{"formula": "Bi2In4Te9", "sg": "P21/m", "xc": "HSE06+D3", "calculated least direct gap [eV]": 1.00, "calculated band gap with spin-orbit coupling [eV]": 0.69, "density [g/cm³]": 7.09, "energy above competing phases [meV/atom]": 42}
{"formula": "Ag2HgGeTe3S", "sg": "Cm, No. 8", "xc": "HSE06 with spin-orbit coupling where it matters, at 300 K", "density-of-states mass of the holes in HSE06 [mₑ]": 0.34}
{"formula": "sodium tantalate", "sg": "C2/m, No. 12", "case": "(001) face", "xc": "r²SCAN+rVV10", "semilocal electron affinity [eV]": 1.72, "semilocal ionisation energy [eV]": 5.94}
{"formula": "sodium lanthanum sulfide", "sg": "I41/amd, No. 141", "xc": "r²SCAN+rVV10", "formation energy [eV/atom]": -2.1}
{"formula": "Ti7V(CO3)16", "sg": "P-1", "xc": "HSE06 hybrid DFT", "calculated band gap [eV]": 3.1}
{"formula": "ScZrMnCo3", "sg": "R3m, No. 160", "xc": "r2SCAN meta-GGA", "largest atomic moment [μB]": 2.93, "magnetisation [T]": 0.71, "size of the spin polarisation at Fermi level [%]": 34, "lead of parallel spins over the best other order [meV per magnetic atom]": 65}
{"formula": "CoAl35As36", "sg": "P-3m1, No. 164", "xc": "r2SCAN meta-GGA", "formation energy [eV/atom]": -0.3}
{"formula": "SrZrTeO6", "sg": "P312, No. 149", "xc": "HSE06 hybrid DFT", "calculated least direct gap [eV]": 4.72, "calculated band gap with spin-orbit coupling [eV]": 4.65, "density [g/cm³]": 5.00, "energy above competing phases [meV/atom]": 15}
{"formula": "Mg2C3", "sg": "Pnnm", "case": "interstitial S", "xc": "the study of a defect (r²SCAN, against HSE06's band edges)", "defect's formation energy in mid-gap, under the growth that favours it [eV]": 5.13, "interstitial's formation energy in mid-gap, from its element [eV]": 1.78}
{"formula": "Y3ZnN", "sg": "Pnma, No. 62", "case": "(101) face", "xc": "the study of adsorption in HSE06 (starting from r²SCAN's structures)", "adsorption energy of H by HSE06 [eV]": -1.09}
{"formula": "Ca2ZnSi2O7", "sg": "P-421m, No. 113", "case": "(101) face", "xc": "r2SCAN meta-GGA", "ionization energy [eV]": 6.0}
{"formula": "K2SnSb2Se6", "sg": "P-3", "xc": "r²SCAN+rVV10", "bulk modulus [GPa]": 27}
{"formula": "Na4CoO3", "sg": "Cc, No. 9", "xc": "r²SCAN+rVV10", "bulk modulus [GPa]": 53}
{"formula": "Zn8TeSe7", "sg": "F-43m, No. 216", "case": "(110) face", "xc": "r2SCAN meta-GGA", "surface energy [J/m2]": 0.4}
{"formula": "PrNiGe3", "sg": "Cmmm, No. 65", "xc": "r2SCAN meta-GGA", "shear modulus [GPa]": 71, "Young's modulus [GPa]": 173}
{"formula": "Lu2CdSe4", "sg": "Fd-3m", "xc": "r²SCAN+rVV10, without spin-orbit coupling, averaged at 300 K, over all directions", "mean hole mass [mₑ]": 0.78}
{"formula": "Hf4ZnGa11", "sg": "P4mm", "xc": "r2SCAN meta-GGA", "formation energy [eV/atom]": -0.4}
{"formula": "La4In2O", "sg": "I4/mmm, No. 139", "xc": "r²SCAN+rVV10", "elongation of the equilibrium shape": 1, "flatness of the equilibrium shape": 1.22, "share of the equilibrium shape on its main form of face [%]": 32, "mean surface energy of the equilibrium shape [J/m²]": 0.899, "formation energy of a 5 nm particle [eV per atom]": -1.039, "sphericity of the equilibrium shape": 0.94}
{"formula": "gamma-copper(I) iodide", "xc": "r2SCAN meta-GGA", "volume [Å³/atom]": 27, "measured": "volume = 27.74 Å³/atom (diffraction)"}
{"formula": "metanatrolite (Na2Al2Si3O10)", "sg": "C2", "xc": "r2SCAN meta-GGA", "hole self-trapping energy [eV]": 1.251, "depth of the self-trapped hole's level [eV]": 3.30}
{"formula": "Mn2FeCr3O8", "sg": "R-3m", "xc": "r²SCAN+U", "shear modulus [GPa]": 65, "Young's modulus [GPa]": 173}
{"formula": "In3Te2", "sg": "R-3m", "xc": "r2SCAN meta-GGA", "volume [Å³/atom]": 31}
{"formula": "Zr4Ni2N", "sg": "Fd-3m", "case": "(311) surface, no spin", "xc": "DFT (PBEsol)", "surface energy [J/m2]": 2.2}
{"formula": "ScHf5N4", "sg": "C2/m, No. 12", "xc": "r²SCAN+rVV10", "formation energy [eV/atom]": -1.7}
{"formula": "SrCoSi", "sg": "P4/nmm, No. 129", "xc": "r²SCAN+rVV10", "density [g/cm³]": 4.30, "energy above competing phases [meV/atom]": -4, "cohesive energy [eV/atom]": 4.34, "states at Fermi level [per eV per atom]": 0.47}
{"formula": "Th3Si2S", "sg": "Immm, No. 71", "case": "(103) face", "xc": "r2SCAN meta-GGA", "work function [eV]": 3.3}
{"formula": "HfTiIr", "sg": "Imma, No. 74", "case": "(211) face", "xc": "r2SCAN meta-GGA", "surface energy [J/m2]": 2.3}
{"formula": "Hf2Rh3In2", "sg": "R3m", "case": "(01-18) surface", "xc": "r2SCAN meta-GGA", "surface energy [J/m2]": 1.7}
{"formula": "AgScSe2", "sg": "P212121, No. 19", "case": "Vac_Se[0]", "xc": "r²SCAN+rVV10", "change of the net moment by a vacancy [μB]": 0.00}
{"formula": "(H3O)UVO6", "sg": "P21/c, No. 14", "xc": "HSE06 hybrid DFT", "calculated band gap [eV]": 3.9}
{"formula": "orthorhombic lithium manganese(III) oxide", "xc": "r²SCAN+U", "shear modulus [GPa]": 76, "Young's modulus [GPa]": 187}
{"formula": "A15 Nb3Te", "case": "(100) face", "xc": "r2SCAN meta-GGA", "remark": "on (100), next to Nb", "barrier to splitting gaseous CH4 in r2SCAN [eV]": 0.399, "barrier to splitting adsorbed CH4 in r2SCAN [eV]": 0.58, "transition-state energy for splitting CH4 in r2SCAN [eV]": 0.40, "energy of CH4's fragments side by side in r2SCAN [eV]": -0.95}